Computed values

Task: estimate the DFT-PBEsol result for the zinc tin mercury selenide ZnSn2HgSe4 (P2/m, No. 10).
Answer: volume 23.3 Å³/atom

Task: estimate the HSE06+D3 result for C6H8N10O10 (P-1).
Answer: volume 10.1 Å³/atom
When C6H8N10O10 (P-1) is measured, the volume is 10.11 Å³/atom (173 K, diffraction).

Q: What does DFT-r2SCAN give for MoSi3C4 (Fmm2) (Amm2 order)?
A: The volume is 11.2 Å³/atom.

Task: estimate the DFT-r2SCAN result for the Y-Lu-Cu compound YLu2Cu3 (P4/mmm, No. 123).
Answer: volume 19.6 Å³/atom

Task: estimate the optB88-vdW result for IrMn7 (Fm-3m).
Answer: volume 11.3 Å³/atom

Task: estimate the DFT-HSE06 result for the cesium nickel hydride Cs2NiH5 (P4/mmm, No. 123).
Answer: volume 19.2 Å³/atom

Task: estimate the vdW-DF3-opt1 result for laitakarite (Bi4Se3) (R-3m).
Answer: volume 30.0 Å³/atom
Experimentally, it has a volume of 30.08 Å³/atom (diffraction).

Task: estimate the MS-B86bl result for the indium bismuth antimonide In4Bi3Sb (I4mm, No. 107).
Answer: volume 29.8 Å³/atom

Task: estimate the DFT-PBEsol result for the Ni-Cu-Au compound Ni5Cu2Au2 (Immm, No. 71) (biaxially strained by -1% in the (001) plane).
Answer: volume 12.0 Å³/atom

Q: What does PET-OMat-S (machine-learned potential) give for In3GaAs2Sb2 (Pmm2) (-0.5% uniaxial strain along [010])?
A: The volume is 31.4 Å³/atom.

Q: What does GFN1-xTB (tight binding) give for Al5NPAs3 (R3m, No. 160) (at a pressure of 1.5 GPa)?
A: The volume is 19.3 Å³/atom.

Task: estimate the DFT-r2SCAN result for In3GaAs3P (P4/mmm).
Answer: volume 21.5 Å³/atom